Computed values

DFT-r2SCAN predicts that a neutral vacancy on the Pb sublattice (V_Pb) (next to 2 Se and 4 Te) in tetragonal ordered PbSe₀.₅Te₀.₅ (P4mm, no. 99) (supercell size: 32 atoms) has an average displacement of first-nearest-neighbor atoms away from the defect site of 0.029 Å and a largest displacement of a host atom of 0.249 Å.

PET-OMat-S (machine-learned potential) predicts that a neutral Sb vacancy (site 1 of 2) in a sheet of GeSb2Te4 (28-atom cell, from the pure elements) has a formation energy of 0.6 eV.

DFT-PBEsol gives the (010) face of rhombohedral ordered CdSe₀.₂Te₀.₈ (R3m, no. 160) (6.8 Å thick layer) an electron affinity χ of 3.8 eV.

DFT-PBE predicts that the (010) face of orthorhombic VGeO₄ (Cmmm, no. 65) (9.7 Å thick layer) has a nearest-neighbor distance averaged over all atoms of 1.868 Å, a height difference between the highest and lowest nuclei in the film of 8.828 Å and a minimum distance between any two atoms of 1.796 Å.

DFT-PBE gives the (11-20) face of CuPt-ordered GaAs₀.₅Sb₀.₅ (R3m, no. 160) (6.2 Å thick layer) an ionization potential of 4.6 eV.

DFT (LDA) gives the (100) face of tetragonal ordered Al₀.₄Ga₀.₆P (I-4m2, no. 119) (5.8 Å thick layer) an ionization potential of 5.7 eV.

DFT-PBE gives the (110) surface of zinc-blende HgSe (F-43m) (8.9 Å film) a nearest-neighbor distance averaged over all atoms of 2.626 Å, a height difference between the highest and lowest nuclei in the film of 7.094 Å and a minimum distance between any two atoms of 2.625 Å.

WC gives a neutral In interstitial in In5AlP4As2 (P3m1) (36-atom cell, from the pure elements) (remark: doubtful: it includes the strain energy of another functional's geometry) a formation energy of 2.2 eV.

DFT-PBE predicts that In-site Si (Si_In) (site 1 of 2) in trigonal ordered In₀.₅Ga₀.₅P (P3m1, no. 156) (on 1 of 8 sublattice sites) (remark: doubtful: it includes the strain energy of another functional's geometry) has an energy of substitution of 0.8 eV.

DFT (LDA) predicts that the (110) face of cubic RuTi (Pm-3m, no. 221) (12.8 Å thick layer) has a surface energy per unit area of 3.0 J m-2.

HSE06@PBE gives the (010) face of monoclinic In₂Al₂BAs₅ (Cm, no. 8) (4.0 Å thick layer) an ionization potential of 5.8 eV.

r²SCAN+D3(BJ) gives Te-site Br (Br_Te) (site 2 of 3) in rhombohedral Bi₂Sb₂Se₃Te₃ (R3m, no. 160) (on 1 of 12 sublattice sites) an energy of substitution of 0.0 eV.

MS2 predicts that the (0001) face of hexagonal close-packed Ru (17.0 Å thick layer) has an average DOS within approximately ±0.2 eV of the Fermi level of 0.936 states/eV per atom.

DFT-HSE06 predicts that the (110) face of chalcopyrite BeSiN₂ (7.2 Å thick layer) has a theoretical E_gap of 3.6 eV.

DFT-PBEsol predicts that a neutral vacancy on the P sublattice (V_P) (site 2 of 3) in rhombohedral Ga₃AlP₃As (R3m, no. 160) (32-atom host supercell, chemical potentials taken from the elemental phases) has a formation energy of 3.1 eV.

r²SCAN+D3(BJ) predicts that Sb-site Zn (Zn_Sb) in trigonal SbI₃ (on 1 of 8 sublattice sites) has a unit cell dimension a of 7.354 Å, a lattice constant c of 20.76 Å, a ⟨d⟩ from the doped site to its 6 NNs of 2.855 Å and a relative change in mean atomic volume of -2.733 %.

DFT-r2SCAN gives N-site C (C_N) (next to 1 P) in orthorhombic TiPN₃ (Amm2, no. 38) (on 1 of 18 sublattice sites) a net μ_spin per cell of 1 Bohr magnetons and a maximum local spin moment of 0.293 Bohr magnetons.

DFT-r2SCAN gives monoclinic AlIn₃BP₅ (Cm, no. 8) (remark: doubtful: the cell and its end members may not have kept one structure) a mixing enthalpy with respect to Cm In₄BP₅ and Cm Al₄BP₅ of 5.427 meV per atom.

DFT-r2SCAN gives monoclinic Sn₂PtSSe₅ (Cm, no. 8) a theoretical lowest direct bandgap of 1.140 eV.

PBE+D3(BJ) gives an ultrathin sheet of rhombohedral MoS₂ (4 layers thick) (remark: doubtful) an ionization potential of 5.1 eV. Experiment gives MoS2 (2H monolayer, P63/mmc) an ionisation energy of 6.02 eV (monolayer, UPS).

DFT-r2SCAN predicts that the (11-20) face of hexagonal ZrWN₂ (P-6m2, no. 187) (3.7 Å thick layer) has a work function of 2.9 eV.

DFT-PBE gives cubic Cu₈O₂SeS (F-43m, no. 216) an E_form of -0.2 eV atom⁻¹.

SCAN predicts that the (11-20) face of rhombohedral TlGaPAs (R3m, no. 160) (6.2 Å thick layer) has an electron affinity χ of 4.7 eV.

TPSS predicts that cubic BeZn₃S₄ (P-43m, no. 215) (remark: doubtful: it includes the strain energy of another functional's geometry) has a mixing enthalpy with respect to F-43m BeS and F-43m ZnS of 20.36 meV per atom.